Simulation summary

compound  space group  system  functional  remark  result  measured
cubic strontium titanium oxide  -  +1.2% uniaxial strain along [111]  PBE0  -  theoretical VBM–CBM gap 4.04 eV  unstrained SrTiO3 (perovskite, Pm-3m): band gap 3.25 eV (indirect)
NiGe  Pm-3m  -  GGA-PBE  -  volume per atom 13.2 A^3/atom  NiGe (Pnma): volume 13.40 Å³/atom (diffraction)
Ti2Mo2Ge3Si5  Amm2, no. 38  -  revTPSS  -  D(E) averaged from about 0.4 eV below to about 0.4 eV above EF 0.450 states/eV per atom  -
Cr3MnSi4  R3  -  MACE-MPA-0 (machine-learned potential)  -  volume per atom 12.4 A^3/atom  -
sodium tetrafluoroantimonate  R-3m, no. 166  -  GGA-PBE  doubtful  harmonic average of the effective mass of holes over crystal directions 2.829 m_e  -
MgCdZn2S4  P3m1  -1% biaxial strain in the (0001) plane  GGA-PBEsol  -  lowest zone-center optical phonon frequency (negative if imaginary) 41.01 1/cm; ⟨ε∞⟩ 5.630; isotropically averaged refractive index n(λ → ∞) 2.373  -
Ba2TaOsO6  P4/mmm, no. 123  -  MACE-MPA-0 (machine-learned potential)  -  volume per atom 13.9 A^3/atom  -
YAgSn  P-62m, no. 189  -  GGA-PBEsol  -  bulk modulus K 84 GPa  -
V4S7Se  R3m, no. 160  -  SevenNet-l3i5 (machine-learned potential)  -  elastic stiffness constant C44 12.76 GPa  -
PbO  -  sheet, +1.5% uniaxial strain in its plane, at right angles to a shortest lattice vector  GGA-PBE  -  mean nearest-neighbor separation 2.348 Å; thickness between the outermost atoms 2.384 Å; shortest O–X distance (X in the first shell) 2.348 Å; maximum distance from O to its first-shell neighbors 2.366 Å; lateral strain ε_lat (in-plane) -1.483 %  -
Ca6BiSiN2  Fm-3m  -  r2SCAN+SOC  -  D(E) averaged from about 0.2 eV below to about 0.2 eV above EF 0.509 states/eV per atom  -
Sr5Cr2BiO10  I4/mmm, no. 139  -  r²SCAN  -  largest on-site spin moment 2.340 Bohr magnetons  -